DFT results

Q: What does DFT-r2SCAN give for Hf3WN6 in No. 206?
A: The V/N is 12 Å3/atom.

Task: estimate the r2SCAN+rVV10 result for Sr4BiSbTe in No. 24.
Answer: formation energy -1.5 eV atom⁻¹

In the lab, LaCuO2 (R-3m) shows a highest zone-centre phonon of 652 cm⁻¹ (3-layer polytype, powder, Raman).
Q: What does r2SCAN+U give for delafossite LaCuO2 in R-3m?
A: The Raman shift of the strongest line above 50 cm⁻¹ is 302 cm⁻¹, the dS/dΩ of the strongest Raman line with ω > 50 cm⁻¹ is 316.7 10⁻⁹ per cm and steradian, the total Raman scattering efficiency above 50 cm⁻¹ (excluding LO modes) is 346.7 10⁻⁹ per cm and steradian, the area of the most intense Raman band as a percentage of the total spectral area is 91 % and the highest zone-centre vibrational wavenumber excluding the longitudinal-optical (LO) shift is 637 cm⁻¹.

Task: estimate the phonons at Γ and the response to a field (r2SCAN+rVV10) result for TlScSe2 in No. 166 (temperature: 300, bands: hse06, carriers: electrons, doping: 19).
Answer: static dielectric constant used in AMSET 25.9 and effective PO phonon energy ħω_PO 22 meV

Task: estimate the DFT-r2SCAN result for Be2AuAlO4 in P-3m1.
Answer: density ρ 7.09 g/cm3 and atomisation energy per atom 5.75 eV atom⁻¹

Experiment gives SrTa2O6 (orthorhombic, Pnma) a band gap of 4.4 eV.
Q: What does r2SCANh give for strontium metatantalate (SrTa2O6) in No. 162?
A: The calculated band-gap energy is 5.8 eV.

Task: estimate the DFT-r2SCAN result for YMnCo4 in No. 186.
Answer: V/N 14 Å3/atom

Task: estimate the DFT-r2SCAN result for LiAl2VN4 in P2/m.
Answer: total magnetic moment per atom 0.0 Bohr magnetons per atom

Q: What does r2SCAN+rVV10 give for RbBiO2 in No. 57?
A: The elastic shear modulus is 13 GPa and the tensile modulus is 32 GPa.

Task: estimate the G0W0 with spin-orbit coupling result for ZnB2Se4 in No. 82.
Answer: calculated band-gap energy 3.5 eV

When SiC (phase not stated) is measured, the static permittivity is 9.6 (300 K).
Q: What does r2SCANh give for carborundum (SiC) in No. 194?
A: The static dielectric constant is 9.

Task: estimate the r2SCAN+rVV10 result for a (111) slab of LiSr2Ge3 in No. 70.
Answer: WF 3.0 eV

Task: estimate the r2SCANh result for zinc metatitanate (ZnTiO3) in No. 14 (remark: without LO-TO splitting).
Answer: highest phonon wavenumber at q = 0 (without LO–TO splitting) 754 cm⁻¹

Measurements on KSnSb (P63mc) find a band gap of 0.54 eV (powder, diffuse reflectance).
Task: estimate the DFT-HSE06 result for KSnSb in R-3m.
Answer: calculated band-gap energy 0.7 eV

Q: What does r2SCAN+U give for a (01-1) slab of rhodonite (manganese(II) metasilicate)?
A: The valence band maximum below the vacuum level is 5.9 eV.

Q: What does DFT-PBEsol give for a (001) slab of LiZrSe2 in No. 141?
A: The WF is 3.9 eV.

Task: estimate the Meep, on r2SCAN with the gap of HSE06 result for AgCdAlTe3 in No. 20.
Answer: WGP extinction ratio at 248 nm 41.6 dB and optical transmission through the wire-grid polarizer (WGP) at 248 nm 41 %

Task: estimate the r2SCAN+D4 result for Ac2HPO2 in No. 63.
Answer: elastic shear modulus 40 GPa and tensile modulus 104 GPa

Task: estimate the r2SCAN+U result for LuCuO3 in Pnma.
Answer: minimum optical phonon frequency at q = 0 72 cm⁻¹

Q: What does DFT-r2SCAN give for SrZr(BO3)2 in R-3?
A: The density ρ is 4.02 g/cm3, the formation energy ΔE_cp relative to the most competing phases is -3 meV atom⁻¹ and the atomisation energy per atom is 6.86 eV atom⁻¹.

Q: What does optB86b-vdW give for PSe2 in No. 164?
A: The V/N is 21 Å3/atom.

Q: What does r2SCAN+rVV10 give for TlLaSe2 in No. 227?
A: The V/N is 32 Å3/atom.

Q: What does the Boltzmann equation for a metal (on r2SCAN's electron-phonon coupling, with PBEsol's spin-orbit correction) give for HfAu2 in P6222 (spin-orbit: if heavy)?
A: The intrinsic (phonon-limited) resistivity ρ at room temperature is 21.16 μΩ-cm, the lowest principal value of ρ_e-ph at room temperature from r2SCAN with any correction for spin-orbit interaction is 15.45 μΩ-cm, the resistivity along the most resistive direction divided by that along the least resistive (r²SCAN, any spin-orbit correction included) is 1.68, the electron MFP at room temperature is 20.9 nm, the electron transport relaxation time τ_tr at room temperature (Drude model, r2SCAN, incl. any SOC correction) is 33.5 fs and the 300 K resistivity of 8-nm-wide square nanowires from r2SCAN, corrected for spin-orbit interaction where applicable is 37.3 μΩ-cm.

Q: What does Boltzmann equation in the hybrid HSE06 give for Tl2MgNiAl10F36 in P-1 (temperature: 300)?
A: The mean relative phonon linewidth at room temperature (BTE, HSE06) is 2.39 % and the relative weight of the Wigner coherence term in κ_lat at room temperature (BTE with the HSE06 hybrid functional) is 44.19 %.